Hg₅Se₂Te₃ [Cm, monoclinic] | PW91 (remark: doubtful: it includes the strain energy of another functional's geometry) | E_f -0.21 eV/atom
TiGe [F-43m] | PBE | E_f 0.42 eV/atom
NbIn₇ [Im3̄m, cubic] | MACE-MPA-0 (machine-learned potential) | E_f 0.16 eV/atom
BP [P-6m2] | PET-OMat-S (machine-learned potential) (remark: doubtful: it includes the strain energy of another functional's geometry) | E_f -0.02 eV/atom; vs experimental value: BP (F-43m): formation enthalpy = -115 kJ/mol (give or take 0.024, from β-rhombohedral boron and white phosphorus, at 298 K, by fluorine combustion calorimetry)
Co₃PtGeSi₃ [R3, rhombohedral] | PW91 (remark: doubtful: it includes the strain energy of another functional's geometry) | E_f -0.35 eV/atom
CsHoMnSe₃ [Cmcm, orthorhombic] | PBE | E_f -1.59 eV/atom
WC-type MoN [P6̄m2, hexagonal] | BLYP | E_f -0.46 eV/atom; vs experimental value: MoN (phase not stated): formation enthalpy = -17 kcal/mol
SbP₂ [P2₁/m, monoclinic] | r²SCAN+D3(BJ) (remark: doubtful: it includes the strain energy of another functional's geometry) | E_f 0.23 eV/atom
Ba2TiRuO6 [Fm-3m] | PBE | E_f -2.48 eV/atom
W₃ReS₄Se₄ [P6̄m2, hexagonal] | LDA (remark: doubtful: it includes the strain energy of another functional's geometry) | E_f -0.66 eV/atom
WMo3S3Se5 [Pm] | PET-MAD-S 1.6 (machine-learned potential) (remark: doubtful: it includes the strain energy of another functional's geometry) | E_f -0.79 eV/atom
MgLu₂O₄ [I4/mmm, tetragonal] | SevenNet-l3i5 (machine-learned potential) | E_f -3.07 eV/atom
MgSiO3 [R3m] | rev-vdW-DF2 | E_f -2.20 eV/atom; vs experimental value: MgSiO3 (α1): formation enthalpy = -1548.9 kJ/mol (298 K)
PbGe₇ [Pmm2, orthorhombic] | LDA | E_f 0.08 eV/atom
AgCuCr₂O₄ [C2/m, monoclinic] | LDA | E_f -1.58 eV/atom
AuCo₃In₄ [P3m1, trigonal] | PET-OMat-S (machine-learned potential) | E_f 0.26 eV/atom